Computed values

Ca3Al2As4 (Pnnm) / r2SCAN shifted to the HSE06 gap / index of refraction along a at a wavelength of 589 nm: 3.14 / RI at 589 nm (along b): 3.37 / refractive index for 589 nm light polarised parallel to the c-axis: 3.32
TiWGe (Pnma) / r²SCAN / unscreened Drude ħω_p: 3.31 eV / smallest principal Drude plasma energy ħω_p: 2.83 eV / lowest plasmon excitation energy: 20.77 eV / solar absorptance of an opaque sample: 44 % / visible light transmittance of a 10 nm film: 20 % / hyperbolic spectral bandwidth Δ(ħω): 0.00 eV
H4B2O4 (P21/c) / r2SCAN+rVV10 / V/N: 8 Å³/atom [expt.: volume 8.98 Å³/atom (273 K, diffraction)]
Sr4Ca5 (I4/mmm) / r²SCAN / logarithmic derivative of the magnetic moment with respect to volume: 0.31 / modulus of hydrostatic compression: 14.8 GPa
Rb2KAu3Bi2 (R-3m) / r2SCAN+rVV10 / splitting of the top two valence bands: 0.13 eV
CdGaCl4 (P-1) / r2SCAN + spin-orbit coupling / hole-band spin splitting: 0.00 meV / VB spin-splitting coefficient α: 0.00 eV Å / spin splitting of the conduction band: 0.00 meV / spin-splitting parameter α of the conduction band: 0.00 eV Å
V6WMo2 (Fmmm) / r²SCAN / optical dielectric constant (real part, 633 nm): -1.1 / Im(ε) at 633 nm: 26
LaScRuO6 (P312) / r²SCAN / hyperbolic spectral bandwidth Δ(ħω): 0.04 eV / ⟨ε2^inter⟩ (800–2500 nm): 1.8
K2TeO2F4 (I4/m) / r²SCAN / electric field gradient Vzz at O: 17.0 ×10²¹ V/m² / EFG asymmetry parameter η at the O site: 0.00 / unsigned quadrupole coupling constant (QCC) of O: 10.5 MHz / highest NQR transition frequency for O: 3.15 MHz / electric field gradient Vzz at F: 13.9 ×10²¹ V/m² / EFG asymmetry parameter η at the F site: 0.09
Ca2Mg(PO4)2·2H2O (P-1) / HSE / calculated VBM–CBM gap: 7.5 eV
Fe3Rh4In (P4/mmm) / r²SCAN / NN Fe–Rh separation: 2.59 Å / NN Rh–In separation: 2.70 Å
Pd3AuSb8 (R-3) / r²SCAN / occupation n_5p per Sb atom: 3.3 / occupied Sb 5p band centre relative to EF: -3.26 eV
MnPd4In (C2/m) / r²SCAN / unscreened plasma frequency: 4.68 eV / root mean square (RMS) electron velocity on the Fermi surface: 6.22 ×10⁵ m/s / resistivity–mean free path product (ρλ): 14.9 ×10⁻¹⁶ Ω m² / ωp,min: 3.90 eV / maximum plasma energy ħω_p: 5.29 eV / product of bulk resistivity and mean free path (ρ0λ) along the optimal axis: 11.7 ×10⁻¹⁶ Ω m²
VFe2Co (P4/mmm) / r²SCAN / NN Fe–Co separation: 2.50 Å / NN V–Fe separation: 2.50 Å
Ba2IrPdGe (P4/nmm) / r²SCAN / absorptive part of the interband relative permittivity at 3 eV: 13 / absorptive part of the interband relative permittivity at 5 eV: 5.5
Ba6Bi2SbP (P2_1/c) / r2SCAN+rVV10 shifted to the HSE06 gap / calculated optical absorption onset relative to Eg: 0.14 eV / E_onset (direct absorption, α = 10/μm): 1.84 eV / coefficient of direct absorption for 589 nm light: 25 per μm / η_max of an ideal 0.5 μm thick solar cell (direct transitions only): 28.7 %
CsSb2S4 (P-1) / r2SCAN+rVV10 / electric field gradient Vzz at Cs: -4.90 ×10²¹ V/m² / EFG asymmetry parameter η at the Cs site: 0.33 / unsigned quadrupole coupling constant (QCC) of Cs: 0.407 MHz / highest NQR transition frequency for Cs: 0.086 MHz
BaRh2SnAs (I4mm) / r²SCAN / density of states at the Fermi level: 0.43 per eV per atom
BeZnSn2As4 (I-4) / r²SCAN / splitting of the top two valence bands: 0.00 eV
ZnSbF6 (R-3) / r²SCAN / reflection dip wavelength λ_dip: 730 nm / R at the reflectance dip: 1 %
CsOsNbO6 (Imma) / r²SCAN / Fermi-level DOS including spin-orbit effects: 0.51 per eV per atom
C5H9N2O8Tm (C222_1) / r2SCAN+rVV10 / V/N: 10 Å³/atom [expt.: volume 10.21 Å³/atom (296 K, diffraction)]
C8H15ClN4O3 (P-1) / r2SCAN+rVV10 / electric field gradient Vzz at Cl: -1.32 ×10²¹ V/m² / EFG asymmetry parameter η at the Cl site: 0.52 / unsigned quadrupole coupling constant (QCC) of Cl: 2.61 MHz / highest NQR transition frequency for Cl: 1.36 MHz
ordered ScGa0.5Al0.5 (Pmma) / r²SCAN / electric field gradient Vzz at Ga: -0.49 ×10²¹ V/m² / EFG asymmetry parameter η at the Ga site: 0.62 / unsigned quadrupole coupling constant (QCC) of Ga: 2.02 MHz / highest NQR transition frequency for Ga: 1.07 MHz / electric field gradient Vzz at Al: 0.12 ×10²¹ V/m² / EFG asymmetry parameter η at the Al site: 0.29